DFT results

ordered Ta0.5Nb0.5N (P-6m2, no. 187) (at 6 GPa) was studied in r2SCAN, where its atomic volume equals 10.7 Å3/atom.
Within PBEsol, Cs2InGaSe4 (I-42m, no. 121) is found to have an atomic volume of 31.3 Å3/atom.
Sn2PbSi5 (Cmm2) (-2% biaxial strain in the (001) plane) was studied in PET-OMat-S (machine-learned potential), where its atomic volume equals 25.7 Å3/atom.
Ta5MoN6 (P-6m2, no. 187) was studied in PBEsol, where its atomic volume equals 10.5 Å3/atom.
Within LDA, CaAgAs (P6_3/mmc, no. 194) is found to have an atomic volume of 21.0 Å3/atom. Measurements on CaAgAs (P-62m) find a volume of 21.32 Å³/atom (diffraction).
HfZrCo6B (P4mm, no. 99) ((100) in-plane biaxial strain of -1.2%) was studied in PET-OMat-S (machine-learned potential), where its atomic volume equals 11.8 Å3/atom.
Within MACE-MPA-0 (machine-learned potential), TiVO4 (Pc, no. 7) is found to have an atomic volume of 10.6 Å3/atom.
Sr2ZrRuO6 (I4/m, no. 87) was studied in MACE-MPA-0 (machine-learned potential), where its atomic volume equals 13.5 Å3/atom.